First-principles data

Formula; Symmetry; System; Method; Remark; Result; experiment
wurtzite ZnS; -; -; GGA-PBEsol; doubtful; ΔHf -0.8 eV atom⁻¹; ZnS (phase not stated): formation enthalpy -202.9 kJ/mol (298 K)
ordered Cd2MnSe1.5Te1.5; #6; ε_biax = -3.6% in the (001) plane, all other strains zero; RPBE; -; maximum local spin moment 4.189 μ_B; -
S; P3121; -; GGA-PBEsol; -; hole effective mass mh* harmonically averaged over directions 0.863 m0; -
1T-CrS2; -; (0001) in-plane biaxial strain of -0.8%; rev-vdW-DF2; -; "electronic DOS in a window of about ±0.2 eV centered on the Fermi energy 0.669 states/eV per atom; avg. Fermi velocity vF 2.648 10⁵ m/s; spin polarisation near the Fermi level 85.56 %; maximum local spin moment 2.277 μ_B; energy relative to the unstrained structure 1.102 meV per atom; mean in-plane stress σ∥ (positive = tensile) -1.221 GPa"; -
L12 CuAu3; -; -; GGA-PBEsol; -; average volume per atom 16 Å^3/atom; volume 15.76 Å³/atom (diffraction)
Al2In4N4AsP; #8; uniaxially strained by +2% along [010]; GGA-PBEsol; -; "energy relative to the unstrained structure 2.524 meV per atom; uniaxial stress σ (positive in tension) 2.349 GPa"; -
Cu3In2AlO6; C2/m; -; GGA-PBEsol; doubtful; hole effective mass mh* harmonically averaged over directions 3.584 m0; -
TaS2; -; sheet; GGA-PBEsol; -; "electronic DOS in a window of about ±0.2 eV centered on the Fermi energy 0.735 states/eV per atom; average two-dimensional elastic modulus E2D 107.3 N/m"; -